BaCdPF (P4/nmm); r²SCAN+rVV10; modulus of elasticity in shear 31 GPa; Young modulus 79 GPa
BaCr2As2 (I4/mmm); DFT-r2SCAN; modulus of elasticity in shear 30 GPa; Young modulus 76 GPa
Bi2ClF5 (P21/m); r²SCAN+rVV10; modulus of elasticity in shear 26 GPa; Young modulus 66 GPa
LaMg4Ni2 (P4_2/mnm); DFT-r2SCAN; modulus of elasticity in shear 23 GPa; Young modulus 60 GPa
HfZrCo4B4 (P4/mmm); DFT-r2SCAN; modulus of elasticity in shear 174 GPa; Young modulus 425 GPa
PrPd2Si (Pnma); DFT-r2SCAN; modulus of elasticity in shear 39 GPa; Young modulus 107 GPa
CuO (copper(II) oxide) (P4_2/mmc); DFT-r2SCAN; modulus of elasticity in shear 29.5 GPa; Young modulus 84 GPa; vs experiment: CuO (C2/c): shear modulus = 47 GPa (polycrystal, measured elastic data extrapolated to full density), Young's modulus = 125 GPa (polycrystal, measured elastic data extrapolated to full density)
Mn6FeCo (P4/mmm); DFT-r2SCAN; modulus of elasticity in shear 78 GPa; Young modulus 191 GPa
pyrochlore Y2Pt2O7; DFT-r2SCAN; modulus of elasticity in shear 103 GPa; Young modulus 266 GPa
YZrCo6B4 (Pmmm); DFT-r2SCAN; modulus of elasticity in shear 148 GPa; Young modulus 365 GPa
RbNiCoF6 (Imma); r²SCAN+U; modulus of elasticity in shear 30 GPa; Young modulus 77 GPa
Co5Ge (Cmmm); DFT-r2SCAN; modulus of elasticity in shear 77 GPa; Young modulus 203 GPa
Fe5CoGa2 (Pbam); DFT-r2SCAN; modulus of elasticity in shear 71 GPa; Young modulus 185 GPa
KYO2 (R-3m); DFT-r2SCAN; modulus of elasticity in shear 55 GPa; Young modulus 137 GPa
Ta3O7F (Cmmm); DFT-r2SCAN; modulus of elasticity in shear 128 GPa; Young modulus 330 GPa
Ti4MnSb2 (I4/mcm); DFT-r2SCAN; modulus of elasticity in shear 59 GPa; Young modulus 143 GPa
wurtzite-derived zinc titanium nitride; DFT-r2SCAN; modulus of elasticity in shear 61 GPa; Young modulus 163 GPa
W2B (ditungsten boride) (I4/m); DFT-r2SCAN; modulus of elasticity in shear 174 GPa; Young modulus 447 GPa
Fe6GaAl5 (Cmmm); DFT-r2SCAN; modulus of elasticity in shear 80 GPa; Young modulus 202 GPa
Ti2ReB2 (P4/mbm); DFT-PBEsol; modulus of elasticity in shear 203.7 GPa; Young modulus 488 GPa
Cs2NaVO4 (P2_1/m); DFT-r2SCAN; modulus of elasticity in shear 17 GPa; Young modulus 43 GPa
LaNi2GaGe (P4/nmm), spin-restricted; DFT-r2SCAN; modulus of elasticity in shear 34.9 GPa; Young modulus 95.1 GPa
In2CrS4 (Imma); DFT-r2SCAN; modulus of elasticity in shear 24 GPa; Young modulus 65 GPa
FeCo4Ga (P3m1); DFT-r2SCAN; modulus of elasticity in shear 95 GPa; Young modulus 244 GPa
PaCF (C2/m); DFT-r2SCAN; modulus of elasticity in shear 67.8 GPa; Young modulus 173 GPa
Sb2O5 (C2/c); r²SCAN+rVV10; modulus of elasticity in shear 91 GPa; Young modulus 229 GPa
CaNbO3 (Pnma); DFT-r2SCAN; modulus of elasticity in shear 83 GPa; Young modulus 215 GPa
RaMn2Sb2 (I4/mmm); DFT-r2SCAN; modulus of elasticity in shear 22 GPa; Young modulus 56 GPa
Ta4GaC3 (P6_3/mmc); DFT-r2SCAN; modulus of elasticity in shear 158.2 GPa; Young modulus 393 GPa
Al2GeS (I-42d); DFT-r2SCAN; modulus of elasticity in shear 38 GPa; Young modulus 97 GPa
Zr4C3N (R-3m); DFT-r2SCAN; modulus of elasticity in shear 180 GPa; Young modulus 431 GPa
Fe5B3 (I4/mcm); DFT-r2SCAN; modulus of elasticity in shear 150 GPa; Young modulus 369 GPa